Calculated properties

When MnPd$_{2}$F$_{6}$ (P312, #149) is calculated with r2SCAN+U, the maximum local magnetic moment is 4.21 Bohr magnetons, the volume magnetization μ$_{0M}$ is 0.00 T and the FM stabilisation energy against the most favourable competing order is -76 meV per magnetic atom.
When Li2Cu2ThS4 (R-3m) is calculated with hybrid DFT (HSE06), the calculated energy band gap is 0.81 eV.
When KNa5O3 (C2/m) is calculated with DFT (PBE), the K$_{0}$ is 25 GPa.
We ran DFT (r2SCAN) on Cu2CoMnS4 (I-42m) and found that its calculated energy band gap is 0.00 eV.
We ran DFT (r2SCAN) on BPS$_{4}$ (I222, #23) and found that its calculated energy band gap is 2.46 eV. In experiments on BPS4 (alloy, Ibam), the band gap is 3.3 eV (UV-vis-NIR spectroscopy).
When Zn3BeS4 (I-42m) is calculated with r2SCAN+rVV10, the heat of formation is -1.03 eV/atom.
When NaLiMg$_{2}$H$_{6}$ (Pmc2$_{1}$, #26) is calculated with DFT (r2SCAN), the calculated energy band gap is 4.56 eV.
When LuYV$_{2}$O$_{8}$ (I$\bar{4}$m2, #119) is calculated with DFT (r2SCAN), the atomic volume is 13.0 A^3/atom.
We ran r2SCAN+rVV10 on LuAcCl$_{6}$ (P312, #149) and found that its density is 3.81 g/cc, its E$_{compound}$ − E$_{competing}$ phases is 124 meV/atom and its E$_{coh}$ is 4.70 eV/atom.
We ran DFT (r2SCAN) on Gd$_{3}$Pt$_{4}$Se (P4/mmm, #123) and found that its density is 12.97 g/cc, its E$_{compound}$ − E$_{competing}$ phases is 35 meV/atom, its E$_{coh}$ is 6.01 eV/atom and its DOS at the Fermi level is 0.28 per eV per atom.
We ran r2SCAN+rVV10 on TlCuCrF$_{6}$ (C2/c, #15) and found that its density is 5.51 g/cc, its E$_{compound}$ − E$_{competing}$ phases is 21 meV/atom and its E$_{coh}$ is 4.18 eV/atom.
We ran DFT (r2SCAN) on TiRh$_{2}$Be (P4/mmm, #123) and found that its atomic volume is 12.7 A^3/atom.
When RbNaFe$_{2}$O$_{4}$ (P2$_{1}$, #4) is calculated with DFT (PBE), the heat of formation is -1.48 eV/atom.
We ran DFT (PBE) on NbRuAs (Pnma, #62) and found that its atomic volume is 15.5 A^3/atom.
We ran r2SCAN+rVV10 on Ge$_{2}$SiO$_{6}$ (Pmc2$_{1}$, #26) and found that its heat of formation is -2.16 eV/atom.
When AlCrO$_{2}$(OH)$_{2}$ (Pc, #7) is calculated with DFT (PBE), the atomic volume is 8.4 A^3/atom.